Within DFT-PBEsol, rhombohedral Ru3Cu4 (R3m) is found to have a ρ of 10.60 g/cc, an average nearest-neighbor distance ⟨dNN⟩ of 2.554 angstrom, a length of lattice vector a of 2.619 angstrom, a cell length c of 44.10 angstrom and a ⟨dNN⟩ (Ru site, 12-fold coordination) of 2.615 angstrom. Within hybrid DFT (HSE06), monoclinic CuBSSe (Cc) (P = 16 GPa) is found to have an average volume per atom of 13.8 Å³/atom. eta-AuSn4 (Ccce) was studied in DFT (r2SCAN), where its average volume per atom equals 25.5 Å³/atom. When AuSn4 (Aea2) is measured, the volume is 24.84 Å³/atom (diffraction). Within DFT (r2SCAN), double perovskite Sr2CrNbO6 (ferromagnetic (111) sheets with alternating magnetization) is found to have an average volume per atom of 12.3 Å³/atom. Within r2SCAN+D3(BJ), monoclinic SeOCl2 (P2_1/m) is found to have a polycrystalline shear modulus in the Voigt-Reuss-Hill approximation of 6.37 GPa, a Hill Young's modulus EH of 15.79 GPa and a νH of 0.239. trigonal Lu2Pt3PdGa2 (P3m1) was studied in MACE-MPA-0 (machine-learned potential), where its lowest zone-centre optic mode frequency (negative when imaginary) equals 52.37 cm⁻¹. triclinic Li2AgAuAs4 (P1) was studied in vdW-DF2, where its calculated band-gap energy equals 0.20 eV. hexagonal SrNiCuSi (P6_3mc) was studied in DFT (r2SCAN), where its calculated band-gap energy equals 0.00 eV. Within MACE-MPA-0 (machine-learned potential), orthorhombic Zr2NiAu (Pmc2_1) is found to have a B0 of 118 GPa. trigonal Sn4TeS7 (P3m1) ((0001) plane strained biaxially by +1.5%) was studied in DFT (LDA), where its calculated band-gap energy equals 0.75 eV. Within MACE-MPA-0 (machine-learned potential), tetragonal Pb2ZnGe2O7 (P-42_1m) is found to have an E_f of -1.66 eV/atom. trigonal InBN2 (P3m1) was studied in DFT-PBEsol, where its average volume per atom equals 10.4 Å³/atom. Within DFT-PBEsol, PdNi2AuIn6 (Pm) is found to have an average volume per atom of 19.0 Å³/atom. tetragonal Hf5Bi4 (I4/m) was studied in SCAN, where its mean density of states in a window of roughly ±0.2 eV centred on EF equals 0.969 states/eV per atom. tetragonal Mn8Co10NiPd (I4/mmm) (under biaxial strain of +2.4% in the (001) plane, other dimensions fixed) was studied in DFT-PBEsol, where its calculated band-gap energy equals 0.00 eV. Within DFT (LDA), rhombohedral Ta3Nb4 (R3m) is found to have a mean density of states in a window of roughly ±0.2 eV centred on EF of 1.455 states/eV per atom.